Computed values

[r2SCAN-L] Zr3Co2PdAl3 (P-62m): average volume per atom = 16 Å³ per atom
[r2SCAN] NaAc2FeSe6 (Fm-3m): ΔH_f = -1.2 eV per atom
[r2SCAN] ZrCoNi6 (P4/mmm): average DOS within approximately ±0.2 eV of the Fermi level = 0.985 states/eV per atom, spin polarisation near the Fermi level = -75.41 %, Voigt–Reuss–Hill shear modulus = 78.65 GPa, VRH-averaged elastic modulus E = 207.9 GPa, elastic stiffness coefficient c11 = 315.4 GPa, elastic stiffness coefficient c12 = 107.5 GPa
[PET-OMat-S (machine-learned potential)] Sr2CuNi3P4 (P-4m2): lowest ω_opt(Γ) (< 0 if imaginary) = 101.0 cm⁻¹
[r2SCAN] Hg2Be2SeTe3 (P3m1), +2.4% biaxial strain in the (10-10) plane: c-axis lattice parameter = 14.57 Å, crystal density = 6.490 g/cm^3, average nearest-neighbour interatomic distance = 2.554 Å, shortest bond length from Be to its first coordination sphere = 2.466 Å, longest center-to-vertex distance in the Be coordination polyhedron = 2.591 Å, perpendicular strain ε_⊥ along the (10-10) normal = -2.034 %
[PBEsol] Li3Tl (Fm-3m): elastic stiffness coefficient c44 = 27.96 GPa, Voigt-Reuss-Hill Poisson ratio ν_VRH = 0.257
[PET-OMat-S (machine-learned potential)] ordered Hf0.5Zr1.5PbAs (P-3m1), P-3m1 order with 17% unlike pairs: Voigt–Reuss–Hill shear modulus = 29.81 GPa, VRH-averaged elastic modulus E = 80.70 GPa, maximum phonon frequency at Γ (simulation cell) = 255.7 cm⁻¹, energy relative to the P3m1 ordering = 0.183 meV per atom, Voigt-Reuss-Hill Poisson ratio ν_VRH = 0.354, longitudinal sound velocity v_l (polycrystalline) = 3.785 km/s
[r2SCAN] Rb2HCl (P4/mmm): ΔH_f = -1.2 eV per atom
[LDA] LiMg2La (Fm-3m): average DOS within approximately ±0.2 eV of the Fermi level = 0.628 states/eV per atom, ⟨v_F⟩ = 3.324 10⁵ m/s
[PBEsol] ZnSe (P63mc), -1.6% uniaxial strain along [11-20]: a-axis length = 3.986 Å, c-axis lattice parameter = 32.65 Å, crystal density = 5.397 g/cm^3, average nearest-neighbour interatomic distance = 2.431 Å, shortest bond length from Se to its first coordination sphere = 2.431 Å, longest center-to-vertex distance in the Se coordination polyhedron = 2.443 Å [measured: unstrained ZnSe (sphalerite, F-43m): density = 5.264 g/cm³]
[MS2] Ga2Se2Te (I41md), +1% biaxial strain in the (100) plane: average volume per atom = 29 Å³ per atom [measured: unstrained Ga2Se2Te (I41md): volume = 28.26 Å³/atom (diffraction)]
[r2SCAN] Sc4PtNi2Al (R-3m), -0.5% biaxial strain in the (0001) plane: perpendicular strain ε_⊥ along the (0001) normal = 0.475 %
[PBEsol] FeCo5Pd (R3m): a-axis length = 2.530 Å, c-axis lattice parameter = 42.70 Å, crystal density = 9.620 g/cm^3, average nearest-neighbour interatomic distance = 2.452 Å, shortest bond length from Co to its first coordination sphere = 2.420 Å, longest center-to-vertex distance in the Co coordination polyhedron = 2.635 Å
[r2SCAN] ordered BaZn0.5Cd0.5 (Imm2): average volume per atom = 34 Å³ per atom
[WC] Fe2CoSn (F-43m): average DOS within approximately ±0.2 eV of the Fermi level = 0.631 states/eV per atom, ⟨v_F⟩ = 3.430 10⁵ m/s, spin polarisation near the Fermi level = -12.42 %, maximum local spin moment = 2.655 μ_B
[r2SCANh] KAgCdS2 (P2/c): computed band-gap energy = 3.0 eV [measured: KAgCdS2 (alloy, P-3m1): band gap = 1.92 eV (diffuse reflectance)]
[PBEsol] Nb2Co3Cu (R-3m), -1% biaxial strain in the (10-10) plane: average volume per atom = 12 Å³ per atom
[PET-OMAD-S (machine-learned potential)] Ta3WCN2 (Imm2): Voigt–Reuss–Hill shear modulus = 149.1 GPa, VRH-averaged elastic modulus E = 385.9 GPa, Voigt-Reuss-Hill Poisson ratio ν_VRH = 0.294, longitudinal sound velocity v_l (polycrystalline) = 5.692 km/s, polycrystalline transverse sound velocity = 3.075 km/s, θ_D from the mean sound velocity = 452.2 K
[HSE06] Hf2VS2Se4 (P3m1), on the lattice of Hf2TaS2Se4: computed band-gap energy = 0.0 eV
[WC] TaMn2In (P4/mmm), no spin (remark: doubtful: it includes the strain energy of another functional's geometry): ΔE vs. FM start = 116.8 meV per Mn atom
[WC] V4N (Pm-3m): average DOS within approximately ±0.2 eV of the Fermi level = 1.241 states/eV per atom
[r2SCAN-L] RuFeP2 (P21/m), +1% biaxial strain in the (001) plane, other dimensions held: average DOS within approximately ±0.2 eV of the Fermi level = 0.388 states/eV per atom, spin polarisation near the Fermi level = -23.66 %, maximum local spin moment = 0.487 μ_B
[optB88-vdW] CO2 (Pbcn): average volume per atom = 14 Å³ per atom [measured: CO2 (Pa-3): volume = 14.82 Å³/atom (150 K, diffraction)]
[DD-r2SCANH] Sc6AsN5 (P31m), +0.5% biaxial strain in the (0001) plane: computed E_g (direct) = 3.006 eV